Computed values

In the lab, undoped GaP (phase not stated) shows a band gap of 2.34 eV (0 K value listed with Varshni parameters). Within mBJ, tin replacing gallium in GaP [No. 119] (+2.4% (001) epitaxial strain, dopant fraction 1/16) is found to have a calculated widest DOS gap near the Fermi level E$_F$ of 1.920 eV and a calculated E$_{LUMO}$ − E$_{HOMO}$ of 0.000 eV.
NaLi$_3$H$_4$ [No. 221] was studied in r2SCAN, where its atomic volume equals 9.8 Å³ per atom.
Within PBEsol, a neutral manganese vacancy defect in MnZn [No. 221] (simulation box of 32 atoms) is found to have an electronic DOS in a window of about ±0.4 eV centered on the Fermi energy of 0.618 states/eV per atom, a spin polarisation near the Fermi level of -40.35 %, a total magnetic moment per cell of 42.06 μB and a maximum local spin moment of 2.923 μB.
Hf substituting for Sr in SrAg2 [Imma] (1 in 8) was studied in optB88-vdW (remark: doubtful: it includes the strain energy of another functional's geometry), where its substitution energy equals 2.66 eV.
Within revPBE+D3, a two-dimensional crystal of Sb$_2$Te$_3$ [No. 166] (3-layer-thick film) is found to have an EA of 4.29 eV.
In the lab, SiO2 (P41212) shows a volume of 14.27 Å³/atom (296 K, diffraction). Within SevenNet-l3i5 (machine-learned potential), low cristobalite (SiO$_2$) is found to have an atomic volume of 15.4 Å³ per atom.
When Ta2O5 (phase not stated) is measured, the electron affinity is 3.3 eV. The (001) surface of B-Ta2O5 [C2/c] (13.4 Å film) was studied in PBEsol, where its EA equals 5.71 eV.
Within PBE, a neutral interstitial oxygen atom in Ti$_5$C$_2$N$_3$ [No. 166] (40 atoms per supercell, pure elements as reference) (remark: doubtful: it includes the strain energy of another functional's geometry) is found to have a defect formation energy of 2.92 eV.